r²SCAN predicts that BaAl<sub>3</sub>Si (I4mm) has a mean density of states in a window of roughly ±0.2 eV centred on E<sub>F</sub> of 0.311 states/eV per atom, a free-carrier plasma energy averaged over all directions of 4.283 eV, a bare in-plane plasma frequency ω<sub>p</sub>,ab of 4.924 eV, a Drude plasma energy ħω_p along the c axis of 2.555 eV, a direction-averaged ρλ of 20.74 10⁻¹⁶ Ω m² and an in-plane ρλ product of 16.48 10⁻¹⁶ Ω m².
optB88-vdW gives RbAsSe3 (Immm) an enthalpy of formation of -0.47 eV atom⁻¹.
WC predicts that CdZn<sub>2</sub>Ga (P4/mmm) has an enthalpy of formation of 0.09 eV atom⁻¹.
HSE06 predicts that LaAlSe<sub>2</sub> (Pmn2<sub>1</sub>) has a V/N of 24.2 A^3/atom.
r²SCAN+D3(BJ) gives Sr<sub>2</sub>InO<sub>3</sub>Cl (P4/nmm) (fixed Ba<sub>2</sub>InO<sub>3</sub>Cl cell) (remark: without LO-TO splitting) a highest optical phonon frequency at Γ of 617 cm^-1.
r²SCAN gives NbNi<sub>2</sub> (Cmcm) (-0.8% biaxial strain parallel to (001)) a computed band-gap energy of 0.00 eV.
BEEF-vdW gives Sc<sub>3</sub>BiSbTe (C2/c) a V/N of 26.6 A^3/atom.
PET-OMat-S (machine-learned potential) predicts that AgPS (Pnma) has an incompressibility of 52 GPa.
PBEsol predicts that MnCo2Ni2 (C2/m) (remark: doubtful: the cell and its end members may not have kept one structure) has a ΔH<sub>mix</sub> relative to MnNi<sub>4</sub> (I4/m) and MnCo<sub>4</sub> (I4/m) of 36.28 meV atom⁻¹.
LDA gives Ca<sub>2</sub>Os<sub>2</sub>SiGeC (Cm) (remark: doubtful: it includes the strain energy of another functional's geometry) a ΔH<sub>mix</sub> relative to Ca<sub>2</sub>Os<sub>2</sub>Ge<sub>2</sub>C (C2/m) and Ca<sub>2</sub>Os<sub>2</sub>Si<sub>2</sub>C (C2/m) of -1.587 meV atom⁻¹.
PBEsol gives NaCl-type NaBr (+2% uniaxial deformation along [110]) (remark: without LO-TO splitting) a highest optical phonon frequency at Γ of 142 cm^-1. As measured, NaBr (Fm-3m) has a highest zone-centre phonon of 135 cm⁻¹ (film, far-infrared transmission).
rVV10 predicts that Mo<sub>2</sub>SSe<sub>2</sub>Te (Pm) (+2% biaxial strain parallel to (001)) (remark: without LO-TO splitting) has a highest optical phonon frequency at Γ of 365 cm^-1.
vdW-DF3-opt2 predicts that WSi (P4/nmm) has a min. optical phonon freq. at Γ (imag. as negative) of 167.0 cm^-1.
r²SCAN predicts that La<sub>2</sub>Cr<sub>2</sub>O<sub>3</sub>S<sub>2</sub> (I4/mmm) (remark: not the ground state) has a net magnetization of 0.89 μB per atom.
r²SCAN0 gives CsZnAs (C2/m) (P = 1 GPa) a computed minimum vertical band gap of 2.725 eV.
PBEsol predicts that SrHg<sub>3</sub>Ga (I4mm) (fixed SrZn<sub>3</sub>Ga cell) (remark: without LO-TO splitting) has a highest optical phonon frequency at Γ of 292 cm^-1.